Computed values

Si3GeCSn in P1 was studied in PBE, where its calculated electronic band gap equals 0.3 eV.
Rh$_{2}$GeSi(100) surface in No. 31 (4.8 Å slab) was studied in PET-OMat-S (machine-learned potential), where its γ$_{surf}$ equals 1.5 J m-2.
Within SCAN, an ultrathin sheet of B$_{2}$O$_{3}$ (boron trioxide) in No. 167 (N = 2 layers) is found to have an E$_{vac}$ − E$_{VBM}$ of 7.5 eV.
An ultrathin sheet of Ni$_{2}$Cl$_{3}$Br in No. 12 (N = 2 layers) was studied in rev-vdW-DF2, where its energy of cleavage equals 0.2 J m-2.
Within r2SCAN, PtNiGeSi(100) surface in No. 4 (14.6 Å slab) is found to have a calculated electronic band gap of 0.0 eV.
monoclinic niobium ditelluride(010) surface (3.6 Å slab) was studied in PBEsol, where its mean NN distance equals 2.666 angstrom, its height difference between the highest and lowest nuclei in the film equals 2.714 angstrom and its minimum interatomic distance equals 2.666 angstrom.
An In dopant on a Bi site (In$_\text{Bi}$) (site 1 of 3) in PtBi$_{2}$ (platinum dibismuthide) in No. 157 (site fraction 1/18) was studied in PBE, where its a equals 6.681 angstrom, its unit-cell parameter c equals 6.257 angstrom, its mean dopant–neighbour distance over the 3 closest atoms equals 2.790 angstrom and its change in average atomic volume equals -0.775 %.
CaF2-type cobalt disilicide(111) surface (15.5 Å slab) was studied in SevenNet-0 (machine-learned potential), where its γ$_{surf}$ equals 0.9 J m-2.
An ultrathin sheet of SnHf$_{2}$Se$_{6}$ was studied in PBEsol, where its mean NN distance equals 2.637 angstrom, its thickness d from the bottommost to the topmost atom equals 3.370 angstrom, its a equals 3.739 angstrom, its length of lattice vector b equals 19.60 angstrom and its average distance from Hf to its 6 nearest neighbors equals 2.663 angstrom.
K$_{2}$HgO$_{2}$ in No. 139 was studied in MACE-MPA-0+D3(BJ) (machine-learned potential), where its formation energy equals -1.3 eV per atom.
Sn5Si3 in P-43m was studied in RPBE, where its formation energy equals 0.2 eV per atom.
Within SevenNet-l3i5+D3(BJ) (machine-learned potential), KAlF$_{4}$ (potassium tetrafluoroaluminate) in No. 119 is found to have a volume per atom of 16 A^3/atom. Experiment gives KAlF4 (P4/mbm) a volume of 13.06 Å³/atom (diffraction).
Within PBE, a P dopant on an As site (P$_\text{As}$) in Ag$_{3}$AsO$_{4}$ (silver(I) arsenate) in No. 218 (site fraction 1/4) is found to have an a of 6.200 angstrom, a mean dopant–neighbour distance over the 4 closest atoms of 1.570 angstrom and a change in average atomic volume of -1.514 %.
HfSn2Se6 in C2/m was studied in MACE-MPA-0+D3(BJ) (machine-learned potential), where its shear modulus (VRH average) equals 15.71 GPa and its modulus of elasticity (Hill average) equals 39.38 GPa.
HfZrSiGeO$_{8}$ in No. 119 was studied in LDA, where its formation energy equals -3.2 eV per atom.
NbSnS4 in P2/m was studied in r²SCAN+D3(BJ), where its volume per atom equals 22 A^3/atom.